FeB-type YPt in Pnma by BLYP => formation energy from the elements -1.47 eV/atom [measured: formation enthalpy = -208 kJ/mol, or -1.078 eV/atom (powder, direct synthesis calorimetry at 1473 K)]
USi2 (uranium silicide) in I41/amd, no. 141 by HSE06+D3 => formation energy from the elements -0.54 eV/atom [measured: formation enthalpy = -131 kJ/mol, or -0.451 eV/atom (direct-reaction calorimetry)]
corundum-type Ti2O3 in R-3c by PBEsol => formation energy from the elements -3.00 eV/atom [measured: formation enthalpy = -1520.9 kJ/mol, or -3.1526 eV/atom (β, 298 K)]
wurtzite-derived ZnSiN2 by AM05 => formation energy from the elements -0.82 eV/atom